Simulation summary

formula  symmetry  system  experiment  functional  remark  result
In$_{2}$MgS$_{4}$  P6$_{3}$mc  -  In2MgS4 (Fd-3m): volume 21.80 Å³/atom (diffraction)  rev-vdW-DF2  -  V/N 23.8 Å³/atom
Zr4V2Ge5  Ibam  -  -  PET-OMat-S (machine-learned potential)  -  V/N 17.5 Å³/atom
cubic perovskite MgRbF$_{3}$  -  -  -  DFT (r2SCAN)  -  V/N 13.3 Å³/atom
IrCs$_{4}$S$_{4}$  C2/m  uniaxially strained by +3% along [100], zero transverse strain  -  revPBE0  not the ground state  magnetization M 0.33 μB per atom
CsZnCoH₆  P312  -  -  SevenNet-0+D3(BJ) (machine-learned potential)  -  Voigt–Reuss–Hill shear modulus 12.10 GPa; VRH Young's modulus 31.33 GPa; stiffness matrix element C11 68.05 GPa; stiffness matrix element C12 38.35 GPa; stiffness matrix element C13 8.89 GPa; stiffness matrix element C33 24.70 GPa
MnSr$_{3}$N$_{3}$  P6$_{3}$/m  ε$_{biax}$ = -1% in the (0001) plane  -  DFT (r2SCAN)  -  DOS near E$_{F}$ (about ±0.4 eV) 0.412 states/eV per atom; largest single-site spin moment (m$_{max}$) 1.413 Bohr magnetons; strain-induced change in total energy 1.386 meV atom⁻¹; average in-plane normal stress (+ tensile, − compressive) -0.975 GPa
Sc2Ti2MoAl3  I-4m2  -  -  r2SCAN+rVV10  doubtful: it includes the strain energy of another functional's geometry  E$_{f}$ -0.37 eV/atom
Pt$_{2}$Nb$_{3}$Hf$_{3}$  Pmm2  -  -  AM05  -  DOS near E$_{F}$ (about ±0.2 eV) 0.669 states/eV per atom
In$_{2}$ScS$_{4}$  Imma  +4.5% [100]/[001] shear strain  -  DFT (LDA)  -  DOS near E$_{F}$ (about ±0.4 eV) 0.401 states/eV per atom
Nb$_{3}$Ta$_{4}$  I4/mmm  -  -  PET-OMat-S (machine-learned potential)  -  V/N 18.3 Å³/atom
BiS$_{2}$  C2/m  at 4 GPa  -  DFT (r2SCAN)  doubtful  hole effective mass (harmonic mean over directions) 0.319 m0
HfNa$_{2}$Cl$_{4}$Br$_{2}$  C2/m  -  -  PET-OMat-S (machine-learned potential)  without LO-TO splitting  highest phonon wavenumber at q = 0 (without LO–TO splitting) 312 cm^-1
tetragonal NbYO$_{4}$  I4$_{1}$/a  at 6 GPa  NbYO4 (monoclinic fergusonite, C2/c) at ambient pressure: band gap 4.55 eV (powder, UV-vis diffuse reflectance)  hybrid DFT (HSE06)  -  computed band-gap energy 5.57 eV
CoPt3  Pm-3m  +1% uniaxial strain along [001], other dimensions held  unstrained CoPt3 (Pm-3m): ordered moment 1.64 μB (for Co, polarized neutron diffraction)  LDA (VWN)  -  DOS near E$_{F}$ (about ±0.2 eV) 1.410 states/eV per atom; average band velocity magnitude at E$_{F}$ 3.312 10⁵ m/s; spin polarization P close to the Fermi level -40.02 %; largest single-site spin moment (m$_{max}$) 1.885 Bohr magnetons
TaHfTiSe$_{6}$  P3m1  -  -  hybrid DFT (HSE06)  doubtful: it includes the strain energy of another functional's geometry  E$_{f}$ -1.21 eV/atom
tetragonal TiCaO$_{3}$  -  uniaxially strained by -1.5% along [110]  unstrained TiCaO3 (orthorhombic, Pnma): band gap 3.6 eV  CAM-B3LYP  -  computed band-gap energy 6.90 eV